First-principles data

1. Ge2Sb2Se5 (space group P-3m1, No. 164): rev-vdW-DF2 ΔE_f -0.26 eV/atom
2. hexagonal close-packed Nb: r²SCAN density of states within about 0.2 eV of the Fermi energy 1.317 states/eV per atom, ⟨v_F⟩ 5.129 10⁵ m/s
3. L10 NiCu, (001)-plane biaxial strain: -2.4%, cell clamped out of plane: PBE (remark: doubtful) density of states within about 0.2 eV of the Fermi energy 1.040 states/eV per atom
4. Ba2MgS3 (space group P-6, No. 174): SevenNet-0 (machine-learned potential) softest optical mode frequency at q = 0 (negative if unstable) 62.25 cm-1
5. Ba2SrTi3O9 (space group Cmmm, No. 65): PBEsol atomic volume 12.3 Å3/atom
6. Rb3FeF6 (space group I4/mmm, No. 139): PBE largest atomic spin magnetic moment 4.346 μB
7. h-BN, (0001) biaxial strain, ε = -2.4%: r²SCANh calculated electronic band gap 5.08 eV; vs experimental value: unstrained BN (h-BN, P63/mmc): band gap 5.9 eV (approximate)
8. CuIn2 (space group Cmmm, No. 65): PW91 density of states within about 0.2 eV of the Fermi energy 0.349 states/eV per atom
9. IrPtGeSi (space group Pmn21, No. 31): AM05 (remark: doubtful: it includes the strain energy of another functional's geometry) ΔE_f -0.62 eV/atom
10. Sn2CdS3 (space group P-3m1, No. 164): PBEsol atomic volume 22.4 Å3/atom
11. Hf2TiO6 (space group I4/mmm): MACE-MPA-0 (machine-learned potential) atomic volume 10.4 Å3/atom
12. TiTaCu6 (space group Pmm2, No. 25), strained +2.4% in shear between [100] and [001]: r²SCAN density of states within about 0.2 eV of the Fermi energy 0.451 states/eV per atom, strain energy E_s 1.055 meV per atom, shear stress τ 1.068 GPa
13. cubic PbZrO3 (space group Pm-3m): PBEsol polycrystalline shear modulus in the Voigt-Reuss-Hill approximation 82.28 GPa, Hill-averaged Young's modulus 212.5 GPa, C11 325.9 GPa, C12 91.51 GPa, C44 64.72 GPa; vs experimental value: C11 180.3 GPa (cubic perovskite, single crystal, paraelectric phase, softened close to the antiferroelectric transition temperature, Brillouin light scattering), C44 71.3 GPa (cubic perovskite, single crystal, paraelectric phase, about 151 K above the antiferroelectric transition, Brillouin light scattering)
14. W5MoN6 (space group P-6m2): revPBE density of states within about 0.4 eV of the Fermi energy 0.536 states/eV per atom
15. V2SSe3 (space group P3m1, No. 156): HSE06 magnetic moment 0.33 μB per atom
16. alpha-Ta: PBE (remark: doubtful: it includes the strain energy of another functional's geometry) E − E(P42/mnm) -3.14 meV per atom
17. Sc2AlGaSiO8 (space group Cm, No. 8): PBEsol ΔE_f -2.85 eV/atom
18. HfZr3O8 (space group Pmm2, No. 25), (010) biaxial strain, ε = +1%: PBE maximum distance from Hf to its first-shell neighbors 2.075 Å, strain component in the direction normal to (010) -0.785 %
19. zinc-blende InSb (space group F-43m): optB88-vdW (remark: without LO-TO splitting) highest optical phonon frequency at Γ 169 cm-1; vs experimental value: highest zone-centre phonon 180 cm⁻¹ (zinc blende, Raman spectroscopy)
20. NiO (space group R-3m), -1.2% uniaxial strain along [0001]: revPBE (remark: doubtful: the k-points may have missed a band edge, or a crossing of bands) CBM effective mass 1.00 m_e
21. SiO2 (space group I41/amd, No. 141), uniaxial strain ε = -2.4% along [100]: RPBE strain energy E_s 6.640 meV per atom, uniaxial stress (tension positive) -10.16 GPa
22. ferroelectric orthorhombic HfO2: PBE crystal density 10.35 g cm⁻³, mean nearest-neighbour (NN) spacing 2.068 Å, lattice constant a 5.268 Å, b lattice parameter 5.048 Å, lattice parameter c 5.079 Å, Hf-site bond length averaged over the 7 nearest neighbours 2.156 Å; vs experimental value: HfO2 (tetragonal, P42/nmc): density 10 g/cm³ (high-temperature form)
23. Ta2S5 (space group I4/mmm, No. 139): PET-OMAD-S (machine-learned potential) ΔE_f -0.49 eV/atom
24. AgCuCr2Se4 (space group Cm, No. 8): LDA lattice constant a 13.11 Å, b lattice parameter 3.648 Å, lattice parameter c 6.356 Å, crystal density 6.545 g cm⁻³, mean nearest-neighbour (NN) spacing 2.414 Å, conventional unit-cell parameter β 99.33 deg
25. Ba2ZrTiO6 (space group P4/mmm, No. 123), (110) biaxial strain, ε = -1.5%: rev-vdW-DF2 calculated electronic band gap 2.13 eV; vs experimental value: unstrained Ba2ZrTiO6 (alloy, Pm-3m): band gap 3.3 eV (diffuse reflectance)
26. Sr2ZrSnO6 (space group P4/mmm, No. 123): PBE crystal density 5.622 g cm⁻³, mean nearest-neighbour (NN) spacing 2.236 Å, lattice constant a 5.844 Å, lattice parameter c 4.162 Å, Sn-site bond length averaged over the 6 nearest neighbours 2.064 Å
27. CePrH4 (space group R-3m, No. 166): PBEsol magnetic moment 0.52 μB per atom
28. SnGeSi2O8 (space group P1, No. 1), +1.5% strain along the [001] axis, no transverse cell relaxation: r²SCAN CBM effective mass 0.70 m_e
29. FePt2Ni9 (space group P4/mmm, No. 123), uniaxial strain ε = +1% along [001]: LDA magnetic moment 0.74 μB per atom
30. HfSnS2Se2, free-standing 2D crystal, biaxial in-plane strain ε = -1.6%: PBEsol vacuum work function 5.97 eV
31. MnBr2 (space group R-3m): LDA (VWN) (remark: not the ground state) largest atomic spin magnetic moment 4.477 μB; vs experimental value: MnBr2 (CdI2 type, P-3m1): ordered moment 5 μB (for Mn)
32. HfNbVWO8 (space group Pmmm, No. 47): PET-OMat-S (machine-learned potential) atomic volume 12.1 Å3/atom